Relaxed structures from a DFT study of Se on O's site in HfO2 (P21/c); threefold O site, neutral, Se relaxed off the site

They can include metastable forms, forms that only their symmetry keeps from distorting, and reference structures, such as a clean host or a free molecule. Many lattices were held, and may come from another functional.

A supercell with the defect (24 Hf, 47 O and 1 Se atoms), relaxed in r2SCAN:
72
Lattice="5.95 -5.1583 -5.2013 5.95 5.1583 -5.2013 9.3195 0 5.1823" pbc="T T T"
Hf 12.777 0.175 -8.928
O 11.218 1.38 -7.934
O 11.677 -1.416 -7.766
O 8.441 0.851 -6.965
Hf 15.545 -0.315 -6.705
Hf 10.194 -0.196 -6.725
Hf 7.255 -2.765 -6.271
Se 13.245 0.428 -6.333
Hf 7.274 2.37 -6.286
O 8.978 -1.712 -6.024
O 8.985 3.444 -6.018
O 15.944 1.223 -5.3
O 10.684 1.326 -5.286
O 11.237 -1.252 -5.098
O 16.497 -1.278 -5.099
O 6.204 -1.246 -5.093
O 6.211 3.914 -5.112
O 7.979 -3.429 -4.34
O 7.947 1.78 -4.335
Hf 14.854 -2.379 -4.155
Hf 9.718 -2.356 -4.129
O 12.901 2.024 -4.095
Hf 9.685 2.788 -4.086
Hf 14.764 2.788 -4.111
Hf 6.825 0.216 -3.686
Hf 11.957 0.243 -3.744
Hf 17.051 0.229 -3.679
O 13.706 -0.808 -3.5
O 18.771 -0.823 -3.455
O 8.548 -0.843 -3.425
O 8.612 4.373 -3.402
O 10.372 -3.849 -2.707
O 5.258 1.318 -2.722
O 10.335 1.295 -2.695
O 15.449 1.333 -2.724
O 5.719 -1.267 -2.507
O 10.859 -1.343 -2.519
O 15.975 -1.324 -2.518
O 10.984 3.754 -2.549
O 12.624 -4.35 -1.762
O 12.637 0.735 -1.768
O 2.438 0.865 -1.776
O 7.512 0.767 -1.745
Hf 14.402 -0.224 -1.556
Hf 9.295 -0.229 -1.534
Hf 4.146 -0.135 -1.529
Hf 11.504 -2.767 -1.083
Hf 11.549 2.281 -1.115
Hf 6.464 2.379 -1.112
Hf 6.235 -2.532 -0.999
O 13.258 -1.768 -0.873
O 8.386 3.159 -0.941
O 13.266 3.374 -0.892
O 8.096 -1.766 -0.829
O 15.014 -3.911 -0.135
O 9.967 1.192 -0.097
O 15.025 1.238 -0.141
O 4.858 1.304 -0.129
O 10.412 -1.278 0.079
O 5.257 -1.135 0.126
O 12.237 -3.397 0.82
O 12.234 1.713 0.808
O 7.119 1.829 0.836
Hf 13.944 2.773 1.044
Hf 13.946 -2.353 1.06
Hf 11.037 0.195 1.495
Hf 6.021 0.273 1.498
O 7.791 -0.7 1.702
O 12.768 -0.835 1.753
O 9.496 1.349 2.483
O 9.992 -1.34 2.686
Hf 8.432 -0.201 3.659

A supercell with the defect (48 Hf, 95 O and 1 Se atoms), relaxed in r2SCAN:
144
Lattice="-4.2297 10.3166 -5.1886 -4.2297 -10.3166 -5.1886 -6.8102 0 10.3962" pbc="T T T"
Hf -7.575 0.158 -8.901
O -8.685 -1.416 -7.735
O -6.877 -4.4 -6.941
Hf -10.173 -0.192 -6.707
Hf -7.948 -2.806 -6.285
Se -7.095 0.45 -6.323
Hf -8.187 2.628 -6.165
O -6.043 -1.998 -6.109
O -6.337 3.434 -5.981
O -4.479 -9.091 -5.296
O -4.425 -3.972 -5.269
O -4.404 1.218 -5.279
O -9.675 1.318 -5.26
O -4.482 6.397 -5.296
O -9.106 -1.264 -5.081
O -7.28 -3.394 -4.356
Hf -5.572 -7.515 -4.109
Hf -5.533 -2.385 -4.127
Hf -10.639 -2.345 -4.111
O -7.468 2.024 -4.075
Hf -5.605 2.8 -4.077
Hf -5.555 7.932 -4.111
Hf -3.338 -4.952 -3.66
Hf -8.458 -4.928 -3.69
Hf -8.41 0.249 -3.708
Hf -3.32 0.224 -3.656
Hf -3.347 5.343 -3.677
Hf -8.433 5.419 -3.628
O -6.678 -0.821 -3.462
O -6.729 -5.975 -3.425
O -11.802 -0.837 -3.397
O -6.66 4.429 -3.434
O -4.912 -8.932 -2.72
O -10.02 -3.816 -2.703
O -4.915 -3.809 -2.698
O -10.02 1.33 -2.672
O -4.922 1.325 -2.704
O -4.891 6.464 -2.701
O -4.469 -6.406 -2.474
O -9.496 -1.316 -2.499
O -4.398 -1.323 -2.497
O -9.504 3.837 -2.456
O -4.425 3.803 -2.497
O -7.75 -4.29 -1.782
O -2.618 -4.313 -1.759
O -2.613 0.839 -1.768
O -12.8 0.836 -1.734
O -7.736 0.776 -1.733
O -7.706 6.012 -1.739
Hf -6.053 -5.297 -1.513
Hf -11.06 -0.209 -1.506
Hf -5.981 -0.218 -1.521
Hf -5.965 4.963 -1.515
Hf -8.884 -2.76 -1.077
Hf -3.778 -2.775 -1.082
Hf -8.843 2.356 -1.091
Hf -3.781 2.359 -1.081
Hf -8.861 7.542 -1.056
O -7.145 -6.871 -0.811
O -12.221 -1.751 -0.807
O -7.129 -1.754 -0.833
O -2.039 -1.738 -0.825
O -7.117 3.411 -0.846
O -2.038 3.394 -0.834
O -7.147 8.612 -0.821
O -10.431 -3.905 -0.1
O -5.352 -3.867 -0.107
O -5.345 1.249 -0.11
O -10.42 1.252 -0.088
O -10.423 6.397 -0.085
O -5.321 6.417 -0.114
O -9.921 -6.398 0.116
O -9.927 -1.241 0.098
O -4.842 -1.235 0.103
O -9.926 3.898 0.132
O -4.837 3.916 0.101
O -4.937 -6.302 0.166
O -8.138 -3.419 0.831
O -3.08 -3.379 0.842
O -3.064 1.749 0.823
O -8.122 1.751 0.826
O -8.139 6.899 0.837
O -8.17 -8.559 0.853
O -13.231 -3.43 0.855
O -13.228 1.708 0.898
Hf -6.448 -7.529 1.134
Hf -11.498 -2.385 1.085
Hf -6.405 -2.363 1.079
Hf -11.49 2.77 1.108
Hf -6.392 2.795 1.075
Hf -9.292 -4.944 1.525
Hf -9.25 0.218 1.49
Hf -4.198 0.213 1.525
Hf -9.285 5.366 1.527
O -7.581 -6.001 1.812
O -12.59 -0.824 1.801
O -7.532 -0.819 1.759
O -2.463 -0.819 1.765
O -12.665 4.284 1.816
O -7.555 4.315 1.772
O -10.863 -3.863 2.509
O -5.777 -3.815 2.51
O -10.836 1.283 2.514
O -5.766 1.339 2.496
O -10.857 6.469 2.511
O -10.351 -6.508 2.729
O -10.223 -1.425 2.661
O -5.264 -1.324 2.709
O -10.365 3.801 2.722
O -5.263 3.836 2.701
O -10.351 8.97 2.72
O -8.549 -4.348 3.433
O -8.571 0.818 3.433
O -3.463 0.854 3.424
O -8.565 5.983 3.435
Hf -11.923 -5.393 3.693
Hf -6.822 -5.391 3.709
Hf -11.623 -0.332 3.704
Hf -6.83 -0.218 3.685
Hf -11.931 4.931 3.698
Hf -6.826 4.945 3.678
Hf -9.729 -7.962 4.149
Hf -9.673 -2.866 4.138
Hf -9.699 2.368 4.146
Hf -4.626 2.366 4.113
Hf -9.716 7.505 4.126
O -7.998 -6.907 4.415
O -7.964 -1.764 4.374
O -7.977 3.419 4.378
O -6.198 1.245 5.088
O -10.788 -6.443 5.337
O -10.685 -1.285 5.323
O -5.694 -1.246 5.315
O -10.813 3.894 5.306
O -10.776 9.05 5.301
O -8.955 -3.456 6.038
O -8.959 1.738 6.041
Hf -7.249 -2.373 6.289
Hf -7.243 2.79 6.287
Hf -5.066 0.212 6.727
O -8.407 -0.848 6.977
O -8.414 4.307 6.969
O -6.625 1.322 7.698
Hf -7.692 -0.223 8.875

A supercell with the defect (24 Hf, 47 O and 1 Se atoms), relaxed in HSE06:
72
Lattice="5.9533 -5.1465 -5.1997 5.9533 5.1465 -5.1997 9.3196 0 5.1751" pbc="T T T"
Hf 12.785 0.166 -8.921
O 11.236 1.368 -7.932
O 11.676 -1.417 -7.761
O 8.455 0.856 -6.973
Hf 15.548 -0.323 -6.701
Hf 10.2 -0.201 -6.723
Hf 7.263 -2.765 -6.262
Se 13.245 0.414 -6.329
Hf 7.28 2.359 -6.278
O 8.977 -1.703 -6.006
O 8.981 3.444 -5.999
O 15.954 1.214 -5.301
O 10.695 1.321 -5.286
O 6.2 -1.252 -5.085
O 11.238 -1.254 -5.095
O 16.498 -1.283 -5.095
O 6.208 3.898 -5.104
O 7.991 -3.438 -4.345
O 7.959 1.76 -4.343
Hf 14.859 -2.38 -4.155
Hf 9.722 -2.356 -4.128
O 12.91 2.011 -4.111
Hf 9.689 2.777 -4.087
Hf 14.771 2.777 -4.113
Hf 6.831 0.209 -3.68
Hf 11.965 0.239 -3.744
Hf 17.059 0.222 -3.677
O 13.708 -0.819 -3.493
O 8.546 -0.858 -3.411
O 18.769 -0.84 -3.442
O 8.611 4.349 -3.386
O 10.382 -3.85 -2.705
O 5.269 1.308 -2.721
O 10.347 1.285 -2.696
O 15.462 1.324 -2.726
O 5.715 -1.269 -2.5
O 10.856 -1.346 -2.517
O 15.973 -1.326 -2.515
O 10.983 3.741 -2.545
O 12.637 -4.332 -1.774
O 12.65 0.741 -1.783
O 7.523 0.768 -1.755
O 2.45 0.871 -1.785
Hf 14.406 -0.229 -1.56
Hf 9.299 -0.235 -1.536
Hf 4.148 -0.141 -1.528
Hf 11.508 -2.768 -1.081
Hf 11.554 2.27 -1.112
Hf 6.468 2.367 -1.108
Hf 6.243 -2.532 -0.992
O 13.253 -1.756 -0.861
O 8.387 3.152 -0.929
O 13.263 3.372 -0.881
O 8.098 -1.761 -0.822
O 15.027 -3.907 -0.139
O 9.979 1.184 -0.099
O 15.037 1.231 -0.145
O 4.868 1.296 -0.129
O 10.409 -1.282 0.08
O 5.253 -1.14 0.128
O 12.249 -3.409 0.805
O 12.247 1.689 0.793
O 7.128 1.808 0.826
Hf 13.947 2.761 1.04
Hf 13.948 -2.355 1.056
Hf 11.042 0.189 1.496
Hf 6.023 0.267 1.501
O 7.788 -0.713 1.712
O 12.763 -0.853 1.765
O 9.507 1.338 2.48
O 9.989 -1.34 2.686
Hf 8.433 -0.206 3.655

A supercell with the defect (24 Hf, 47 O and 1 Se atoms), relaxed in PBEsol:
72
Lattice="5.9388 -5.1564 -5.1834 5.9388 5.1564 -5.1834 9.2859 0 5.1461" pbc="T T T"
Hf 12.744 0.174 -8.892
O 11.205 1.383 -7.89
O 11.66 -1.421 -7.749
O 8.424 0.832 -6.926
Hf 15.511 -0.316 -6.692
Hf 10.183 -0.208 -6.7
Se 13.199 0.391 -6.284
Hf 7.258 2.358 -6.26
Hf 7.238 -2.777 -6.244
O 8.968 -1.733 -6.016
O 8.977 3.422 -6.006
O 15.894 1.218 -5.285
O 10.653 1.312 -5.262
O 11.214 -1.265 -5.087
O 16.465 -1.282 -5.095
O 6.198 -1.248 -5.081
O 6.205 3.911 -5.1
O 7.953 -3.42 -4.312
O 7.923 1.792 -4.306
Hf 9.697 -2.358 -4.116
Hf 14.825 -2.378 -4.15
O 12.862 2.026 -4.087
Hf 9.668 2.789 -4.073
Hf 14.73 2.779 -4.11
Hf 6.807 0.217 -3.672
Hf 11.922 0.239 -3.737
Hf 17.006 0.227 -3.678
O 13.677 -0.806 -3.502
O 18.734 -0.81 -3.471
O 8.535 -0.832 -3.429
O 8.594 4.385 -3.397
O 10.342 -3.848 -2.697
O 5.245 1.319 -2.702
O 10.305 1.291 -2.685
O 15.406 1.327 -2.719
O 10.96 3.748 -2.555
O 5.712 -1.271 -2.508
O 10.836 -1.346 -2.523
O 15.941 -1.332 -2.53
O 12.583 -4.369 -1.754
O 12.601 0.722 -1.765
O 2.425 0.84 -1.752
O 7.488 0.747 -1.728
Hf 14.369 -0.235 -1.565
Hf 9.273 -0.242 -1.533
Hf 4.145 -0.147 -1.523
Hf 11.468 -2.776 -1.089
Hf 11.509 2.272 -1.121
Hf 6.446 2.371 -1.11
Hf 6.215 -2.554 -1.003
O 8.374 3.145 -0.956
O 8.083 -1.798 -0.854
O 13.227 -1.786 -0.893
O 13.233 3.355 -0.913
O 14.962 -3.917 -0.139
O 9.934 1.184 -0.1
O 14.977 1.231 -0.148
O 4.845 1.293 -0.122
O 10.384 -1.282 0.063
O 5.246 -1.142 0.116
O 12.195 -3.386 0.817
O 12.19 1.719 0.805
O 7.098 1.837 0.837
Hf 13.911 -2.35 1.04
Hf 13.906 2.77 1.021
Hf 10.998 0.191 1.481
Hf 6.001 0.273 1.484
O 12.737 -0.826 1.721
O 7.773 -0.696 1.672
O 9.462 1.344 2.472
O 9.964 -1.35 2.656
Hf 8.408 -0.213 3.634
